Simulation summary

ordered Sc₀.₈In₀.₂N in No. 71
functional: DFT-PBEsol
formation energy per atom: -1.6 eV per atom

AgPdSr₂ in No. 160
functional: MS0
formation energy per atom: -0.4 eV per atom

Al₄InN₂P₃ in No. 160
functional: SevenNet-l3i5 (machine-learned potential)
formation energy per atom: -0.5 eV per atom

SnLa₃O in No. 44
functional: DFT (LDA)
remark: doubtful: it includes the strain energy of another functional's geometry
formation energy per atom: -1.5 eV per atom

PdZr₂N in No. 160
functional: BLYP
formation energy per atom: -1.1 eV per atom

GaZrSi in No. 187
functional: PET-OMAD-S (machine-learned potential)
formation energy per atom: -0.5 eV per atom

AlW₂RuN₄ in No. 156
functional: DFT-HSE06
formation energy per atom: -0.2 eV per atom

TeSbI in No. 156
functional: r²SCAN+rVV10
formation energy per atom: -0.4 eV per atom
experiment: TeSbI (C2/m): formation enthalpy = -55.9 kJ/mol (at 298 K, by electromotive force measurements)

RuTi₂B₂ in No. 127
functional: DFT-r2SCAN
formation energy per atom: -1.0 eV per atom

ordered Mg₀.₂Cd₀.₈Se₀.₂Te₀.₈ in No. 160
functional: PBEsol+D3(BJ)
remark: doubtful: it includes the strain energy of another functional's geometry
formation energy per atom: -0.4 eV per atom

chalcopyrite cadmium tin arsenide in No. 122
functional: DFT-HSE06
formation energy per atom: -0.2 eV per atom
experiment: formation enthalpy = -60.7 kJ/mol

Au₃RhTa₄ in No. 139
functional: rev-vdW-DF2
remark: doubtful: it includes the strain energy of another functional's geometry
formation energy per atom: -0.2 eV per atom

RbK2NaBr4 in P2/m
functional: DFT-PBEsol
formation energy per atom: -1.8 eV per atom

TlKRb₂I₄ in No. 10
functional: N12
formation energy per atom: -1.2 eV per atom

La₂AsBi in No. 166
functional: DFT-PBEsol
formation energy per atom: -1.3 eV per atom

CdSr₂Sb₂ in No. 36
functional: SevenNet-0 (machine-learned potential)
formation energy per atom: -0.8 eV per atom

Cu₂LiP₂ in No. 139
functional: PET-OMat-S (machine-learned potential)
formation energy per atom: -0.3 eV per atom

CoNiGeSi in Pmn21
functional: DFT (LDA)
remark: doubtful: it includes the strain energy of another functional's geometry
formation energy per atom: -0.5 eV per atom

Ga₂AuPdCa in No. 119
functional: DFT-HSE06
remark: doubtful: it includes the strain energy of another functional's geometry
formation energy per atom: -0.7 eV per atom

ordered Mg₀.₅Zn₀.₅InF₃ in No. 225
functional: DFT-HSE06
formation energy per atom: -2.5 eV per atom

ZnSn₂PbSe₃S in No. 8
functional: DFT-HSE06
formation energy per atom: -0.5 eV per atom

Zn₂La₃ in No. 71
functional: DFT-PBEsol
formation energy per atom: -0.2 eV per atom

PtPd₅Ta₄ in No. 65
functional: r²SCAN+SOC
formation energy per atom: -0.4 eV per atom

PdIrTi₄ in No. 123
functional: DFT-PBEsol
formation energy per atom: -0.6 eV per atom